{"formula": "trigonal Ba₂LaAl₂NbO₉", "sg": "P3̄m1", "xc": "derived from the RPA on formation and cohesion (on PBEsol's orbitals)", "random-phase approximation (RPA) formation energy E_f normalized per O atom [eV]": -5.46}
{"formula": "monoclinic CaBr₂", "sg": "P2₁/c", "xc": "r2SCAN+rVV10", "magnetization M [μB/atom]": 0.00}
{"formula": "monoclinic Tl₂Te₃", "sg": "C2/c", "xc": "DFT-r2SCAN", "high-frequency dielectric constant ε_∞ (r2SCAN)": 17.78}
{"formula": "orthorhombic FeMoO(PO₄)", "sg": "Pnma", "xc": "r2SCAN+U", "E_f [eV/atom]": -2.14}
{"formula": "Be2(BO3)(HF2)", "sg": "C2", "xc": "DFT-HSE06", "computed bandgap energy [eV]": 8.32}
{"formula": "orthorhombic TlSiTe₂", "sg": "Pbam", "xc": "DFT-HSE06", "computed smallest direct gap [eV]": 0.96}
{"formula": "orthorhombic Pb₃EuS₄", "sg": "Cmmm", "xc": "r2SCAN+rVV10", "remark": "the magnetic order is undecided", "largest site-resolved magnetic moment [Bohr magnetons]": 6.78, "volume magnetization μ_0M [T]": 0.39, "magnitude of the spin polarisation of the Fermi-level density of states [%]": 72, "energy change from FM to the most stable non-FM ordering [meV per magnetic atom]": 0.0}
{"formula": "hexagonal MnIrAs", "sg": "P6̄2m", "xc": "r2SCAN+rVV10", "bulk elastic modulus [GPa]": 173}
{"formula": "trigonal PbB₂O₃F₂", "sg": "P31m", "xc": "DFT-PBEsol", "atomic volume [Å³/atom]": 10.5}
{"formula": "Ta2MoSe6", "sg": "Cm", "xc": "r2SCAN+rVV10", "computed bandgap energy [eV]": 0.00}
{"formula": "hexagonal ZrNbNi₂Ga₂", "sg": "P6̄2m", "xc": "DFT-r2SCAN", "modulus of rigidity [GPa]": 83, "modulus of elasticity in tension [GPa]": 214}
{"formula": "monoclinic Cd₂Cr₂O₅", "sg": "C2/m", "xc": "r2SCAN+U", "computed smallest direct gap [eV]": 1.98}
{"formula": "hexagonal Zr₆FeIn₂", "sg": "P6̄2m", "xc": "DFT-r2SCAN", "ρ [g/cm3]": 7.08, "energy above the convex hull of competing phases [meV per atom]": 53, "atomization energy per atom [eV/atom]": 5.08, "electronic DOS g(E_F) [per eV per atom]": 0.78}
{"formula": "hexagonal K₃VCl₅", "sg": "P6₃/mcm", "xc": "r2SCAN+rVV10", "magnetization M [μB/atom]": 0.00}
{"formula": "tetragonal Ba₃Sn₂O₅S₂", "sg": "I4/mmm", "xc": "DFT-r2SCAN", "atomic volume [Å³/atom]": 18.1}
{"formula": "K5Ni2F12", "sg": "R-3m", "xc": "r2SCAN+U", "remark": "the magnetic order is undecided", "magnetization M [μB/atom]": 0.05}
{"formula": "trigonal LiMnRuBr₆", "sg": "P312", "xc": "r2SCAN+U+rVV10", "magnetization M [μB/atom]": 0.00}
{"formula": "orthorhombic Li₂CoSe₂", "sg": "Ibam", "xc": "DFT-r2SCAN", "atomic volume [Å³/atom]": 20.4}
{"formula": "K2CoH7", "sg": "Imm2", "xc": "DFT-PBE", "E_f [eV/atom]": -0.18}
{"formula": "orthorhombic VCo₅Pt₂", "sg": "Pmmm", "xc": "DFT-r2SCAN", "atomic volume [Å³/atom]": 12.4}
{"formula": "beta-Fe₂O(PO₄)", "xc": "a study of an altermagnet's splitting in HSE06 (with r2SCAN+U's k-mesh correction)", "mean altermagnetic spin-splitting energy calculated with the HSE06 hybrid functional [eV]": 0.296}
{"formula": "rhombohedral KPtTl₂", "sg": "R3̄m", "xc": "r2SCAN+rVV10", "electronic DOS g(E_F) [per eV per atom]": 0.322}
{"formula": "tetragonal B₂SO₆", "sg": "P4₃2₁2", "xc": "PBE0", "magnetization M [μB/atom]": 0.00}
{"formula": "CsCl-type CsAu", "sg": "Pm3̄m", "xc": "DFT-PBE", "E_f [eV/atom]": -0.32}
{"formula": "CrGeO3", "sg": "P21/c", "xc": "r2SCAN+U", "atomic volume [Å³/atom]": 9.7}
{"formula": "tetragonal HfZrPd", "sg": "P4/nmm", "xc": "DFT-r2SCAN", "atomic volume [Å³/atom]": 19.6}
{"formula": "triclinic BePdF₆", "sg": "P1", "xc": "r2SCAN+rVV10", "ρ [g/cm3]": 4.33, "atomization energy per atom [eV/atom]": 3.88}
{"formula": "rhombohedral CsRhF₇", "sg": "R3", "xc": "DFT-r2SCAN", "largest site-resolved magnetic moment [Bohr magnetons]": 1.15, "volume magnetization μ_0M [T]": 0.21, "energy change from FM to the most stable non-FM ordering [meV per magnetic atom]": 2}
{"formula": "VPd3", "sg": "Pm-3m", "xc": "DFT-PBE", "atomic volume [Å³/atom]": 14.8, "lab value": "VPd3 (I4/mmm): volume = 14.34 Å³/atom (diffraction)"}
{"formula": "tetragonal CsRbPtAs₂", "sg": "I4/m", "xc": "DFT-r2SCAN", "ρ [g/cm3]": 5.32, "energy above the convex hull of competing phases [meV per atom]": 78, "atomization energy per atom [eV/atom]": 3.14}
{"formula": "tetragonal YNi₄B₄", "sg": "P4₂/nmc", "xc": "DFT-r2SCAN", "atomic volume [Å³/atom]": 9.8}
{"formula": "tetragonal Zr₃TiO₈", "sg": "I4̄2m", "xc": "DFT-r2SCAN", "magnetization M [μB/atom]": 0.00}